crystal	symmetry	experimental value	functional	formation enthalpy [eV atom⁻¹]
Zr2Rh5In	Pbam, #55	-	r²SCAN	-0.82
CsCuRhF6	Imma, #74	-	r²SCAN	-2.16
La3Y	I4/mmm, #139	-	r²SCAN	0.03
BaPb2SnBr8	P2/m, #10	-	r2SCAN+rVV10	-1.30
MnRuIr2	I4/mmm, #139	-	r²SCAN	-0.20
CaNiP2O7	P21/c, #14	-	r2SCAN+U	-2.58
Y2Ni3Ga4Al	P-4m2, #115	-	r²SCAN	-0.62
CoCuP	P4/nmm, #129	-	r²SCAN	-0.26
La6CoRh2Pt	R3, #146	-	r²SCAN	-0.56
MgZnW2N4	P-3m1, #164	-	r²SCAN	-0.74
CaMg2CrN4	Pmn21	-	r²SCAN	-0.95
CsMnPuF6	P312	-	r2SCAN+U	-3.42
MgFeO(PO4)	Cc	-	r2SCAN+U	-2.44
CaPt2Al4	Pnma, #62	-	r²SCAN	-0.92
o-LiBH4	-	formation enthalpy = -190 kJ/mol (at 298 K, by solution calorimetry)	r²SCAN	-0.37
C3H3N3S3	P-1	-	r2SCAN+rVV10	-0.05
Ba2YNpS6	P21/c, #14	-	r2SCAN+rVV10	-2.16
Ta3Ga2	P4/mbm, #127	-	r²SCAN	-0.36
Y6Si2TeS3	C2/m, #12	-	r²SCAN	-1.72
Ba4GaBr3	P2/c, #13	-	r2SCAN+rVV10	-1.55
Y3MnGaS7	P63, #173	-	r²SCAN	-1.86
La2Pd3PtAs4	P-4m2	-	r²SCAN	-1.00
MoPd7	I4/mmm, #139	-	r²SCAN	-0.06
LiTl3Pu2S6	C2/m	-	r2SCAN+rVV10	-1.27